DFT-PBEsol run on ScHfN₂ in P4/mmm, m/n superlattice, m = 1, n = 1 finished: ρ_0λ along c = 10.64 10⁻¹⁶ Ω m²
PET-OMAD-S (machine-learned potential) run on NbTiC₂ in P4/mmm (remark: without LO-TO splitting) finished: maximum zone-center phonon frequency (no LO-TO splitting) = 620 1/cm
DFT-PBEsol run on zinc-blende cadmium telluride in F4̄3m, [111] axis strained uniaxially by -1% finished: lattice contribution to the thermal conductivity normal to the c axis at room temperature = 6.109 W/(m·K), c-axis κ_lat at room temperature = 6.409 W/(m·K); vs experiment: unstrained CdTe (F-43m): thermal conductivity 0.06 W/(cm K) (300 K)
MACE-MPA-0 (machine-learned potential) run on Ru₂NbTi in P4/mmm finished: elastic constant C44 = 57.52 GPa, ν_H = 0.352, longitudinal wave velocity of the polycrystalline aggregate = 5.840 km s⁻¹, polycrystalline transverse sound velocity = 2.789 km s⁻¹, elastic Debye temperature θ_D = 376.4 K
DFT-PBEsol run on ZnCdSe2 in P-4m2 finished: mass density = 5.535 g/cc, average nearest-neighbor distance ⟨d_NN⟩ = 2.500 Å, mean bond length at the Zn site for 4-fold coordination = 2.460 Å, mean bond length at the Cd site for 4-fold coordination = 2.622 Å
rSCAN run on AlBNP in P3m1, [112̄0] axis strained uniaxially by -0.5% finished: reciprocal of the direction-averaged inverse hole effective mass = 0.374 m₀
DFT-PBEsol run on CuNi in R3̄m, same cell size and shape as PtCu finished: average nearest-neighbor distance ⟨d_NN⟩ = 2.637 Å, average distance from the Ni site to its 12 nearest neighbors = 2.666 Å
DFT-PBE run on Mo₂Ta in I4/mmm, same cell size and shape as WMo₂ finished: bulk elastic modulus = 280 GPa
DFT-r2SCAN run on WTiC in I4̄m2 finished: elastic constant C33 = 300.8 GPa, elastic constant C44 = 99.85 GPa, orientationally averaged unscreened plasma frequency = 3.123 eV, ω_p (basal plane) = 3.159 eV, Drude plasma energy ħω_p along the c axis = 3.048 eV, ρ × λ (directional average) = 16.83 10⁻¹⁶ Ω m²
DFT (LDA) run on hexagonal nickel(II) sulfide finished: average volume per atom = 12.3 Å3/atom; vs experiment: volume 13.71 Å³/atom (300 K, diffraction)
DFT-PBE run on AlCoRhTa in P4mm finished: computed energy band gap = 0.00 eV
DFT-PBEsol run on hexagonal niobium diboride finished: average volume per atom = 9.1 Å3/atom
WC run on B2 ZnCu finished: D(E) averaged from about 0.2 eV below to about 0.2 eV above E_F = 0.240 states/eV per atom, mean magnitude of the group velocity on the Fermi surface = 13.71 10⁵ m/s
DFT-r2SCAN run on beta-tin finished: average volume per atom = 27.5 Å3/atom; vs experiment: volume 27.06 Å³/atom (298 K, diffraction)
DFT-PBE run on ordered Sr₀.₂₅Ca₀.₇₅ in Pm3̄m (remark: doubtful: the average over energy may be far from the value at the Fermi level itself, and can even change the other way) finished: D(E) averaged from about 0.4 eV below to about 0.4 eV above E_F = 1.199 states/eV per atom
DFT-r2SCAN run on ordered Sn₀.₃₇₅Si₀.₆₂₅ in P4̄m2, same cell size and shape as Ge₃Si₅ finished: D(E) averaged from about 0.2 eV below to about 0.2 eV above E_F = 0.023 states/eV per atom